[optB88-vdW] NaB [P63/mmc]: formation energy = 0.03 eV/atom
[PBE] NiCuAl2 [Cm]: formation energy = -0.39 eV/atom
[PBE] NiMoP2 [P63/mmc, #194], [0001] axis strained uniaxially by -1.2%: lowest optical phonon at the zone centre (negative if imaginary) = 117.9 cm⁻¹
[PBE] HfNb2Mo3N6 [P-6m2, #187], ordering with P-6m2 symmetry, 17% of pairs unlike (remark: doubtful: it includes the strain energy of another functional's geometry): formation energy = -0.77 eV/atom
[PBE] HfMoN2Cl2, isolated sheet (remark: doubtful): work function = 4.89 eV
[PBE+U] CsCoCrF6 [C2/m, #12]: volume = 16.3 Å³/atom
[LDA] HfSSe [P2/m], -1.5% biaxial strain in the (100) plane: volume = 21.4 Å³/atom
[PBE+D3(BJ)] SnZnO2 [Pm, #6]: lattice constant a = 4.600 Å, lattice constant b = 3.295 Å, lattice constant c = 5.254 Å, density = 4.924 g/cm³, mean distance to the nearest neighbour = 1.963 Å, β of the conventional cell = 113.8 °
[PBE] rocksalt lithium chloride [Fm-3m, #225]: mean electron effective mass = 0.46 m_e
[PBE] Zn2SeTe [P3m1], +2% biaxial strain in the (10-10) plane (remark: doubtful: the gap is so narrow that the bands may be inverted): mean electron effective mass = 0.07 m_e
[PBEsol] InMo3 [Fm-3m, #225]: density = 10.20 g/cm³, mean distance to the nearest neighbour = 2.771 Å, lattice constant a = 6.400 Å, mean distance from the Mo site to its 8 nearest neighbours = 2.771 Å
[MS2] RbI [Pm-3m], on the lattice of CsI: bulk modulus = 7 GPa; vs measured: unstrained RbI (rock salt, Fm-3m): bulk modulus 10.77 GPa (single crystal, 300 K, adiabatic, ultrasonic pulse)
[PBE] BaCaHf2O6 [P4/mmm, #123], in the BaSrHf2O6 lattice (remark: doubtful): hole mass (harmonic mean over directions) = 1.206 m_e
[GW (G0W0@PBE)] 2H-tungsten(IV) telluride: calculated band gap = 1.14 eV; vs measured: WTe2 (1T' monolayer, Pmn21): band gap 0.06 eV (monolayer, film, ARPES)
[r2SCAN] MgZnO2 [Cm], +2.4% uniaxial strain along [010], other dimensions held: mean electron effective mass = 0.29 m_e
[TPSS] wurtzite indium monoantimonide, under biaxial strain of +1% in the (0001) plane: energy relative to the unstrained cell = 1.633 meV/atom, mean in-plane stress, positive in tension = 0.800 GPa
[PBE+D3(BJ)] Hg2AsI [R3m, #160]: formation energy = -0.12 eV/atom
[PBEsol] InGaAlP3 [Cm] (remark: doubtful): mean electron effective mass = 0.35 m_e
[PBEsol] Cu6InAuS4 [R-3, #148]: volume = 16.1 Å³/atom
[PBE+D3(BJ)] ordered W0.5Mo0.5Se2 [P-6m2, #187], under biaxial strain of -1.6% in the (0001) plane: static dielectric constant = 14.0
[PET-OMat-S (machine-learned potential)] PbCdSeTe [R3m, #160], under biaxial strain of -2.4% in the (10-10) plane: energy relative to the unstrained cell = 7.435 meV/atom, mean in-plane stress, positive in tension = -1.546 GPa
[HSE06@PBE] WSSe, sheet (remark: doubtful): ionization energy = 5.98 eV
[r2SCAN] MnFeCo2Ni4 [Pmm2, #25]: density of states within about 0.2 eV of the Fermi level = 0.628 states/eV per atom, spin polarisation near the Fermi level = -52.53 %, largest spin moment on one atom = 3.389 μB
[PET-OMat-S (machine-learned potential)] Ti4MoN5 [R-3m, #166], under biaxial strain of +2% in the (0001) plane: energy relative to the unstrained cell = 9.178 meV/atom, mean in-plane stress, positive in tension = 7.543 GPa
[r2SCAN] ordered In0.5Ga0.5Te [I4/mcm, #140], under biaxial strain of +3.6% in the (001) plane: energy relative to the unstrained cell = 10.22 meV/atom, mean in-plane stress, positive in tension = 1.440 GPa
[HSE06] In3Ga3NAs5 [Pm, #6], [001] axis strained uniaxially by -0.8% (remark: doubtful: the step to a band edge, which was taken from another method's bands, may not hold here): calculated band gap = 0.00 eV
[HSE06@PBE] Tl2ClI [Amm2], -0.8% biaxial strain in the (001) plane: calculated band gap = 2.01 eV
[PET-OMat-S (machine-learned potential)] RuSi [F-43m]: volume = 18.8 Å³/atom
[rigid-ion Morse (force field)] ordered Zr0.25Ti0.75O2 [Cm, #8], [100] axis strained uniaxially by +1%: volume = 12.3 Å³/atom
[PBEsol] CoCuAl2 [P4/mmm], at 2.5 GPa: lattice constant a = 2.830 Å, lattice constant c = 5.931 Å, density = 6.170 g/cm³, mean distance to the nearest neighbour = 2.465 Å, shortest distance from Al to its first shell of neighbours = 2.439 Å, longest distance from Al to its first shell of neighbours = 2.830 Å
[PBE] ordered Cd0.75Zn0.25 [Pm-3m, #221]: lowest optical phonon at the zone centre (negative if imaginary) = 53.48 cm⁻¹
[LDA] CoPd3 [P4/mmm, #123]: net magnetic moment = 0.65 μB/atom; vs measured: CoPd3 (phase not stated): saturation moment per atom 0.85 μB (extrapolated to 0 K and infinite field, magnetic induction)